Calculated properties

We ran r2SCAN+rVV10 on Li3TlCl6 (C2/m) and found that its V/N is 20.9 Å³/atom.
When Y₃Co₃Ga₈ (Immm, orthorhombic) is calculated with r²SCAN, the V/N is 17.0 Å³/atom.
We ran r²SCAN on BaHf(AsO₄)₂ (C2/m, monoclinic) and found that its V/N is 15.9 Å³/atom.
We ran HSE06 on Pb₃Hf₂O₇ (Fmm2, orthorhombic) and found that its V/N is 15.5 Å³/atom.
We ran r2SCAN+rVV10 on CuScS₂ (P3m1, trigonal) and found that its V/N is 17.9 Å³/atom. In experiments on it, the volume is 18.40 Å³/atom (diffraction).
When Mg₂ZnBN₃ (P6₃/mmc, hexagonal) is calculated with r2SCAN+rVV10, the V/N is 12.0 Å³/atom.
When LuAu₂ (I4/mmm, tetragonal) is calculated with r²SCAN, the V/N is 19.8 Å³/atom.
When LiZnIn (P-6m2, hexagonal) is calculated with PBEsol, the V/N is 18.5 Å³/atom.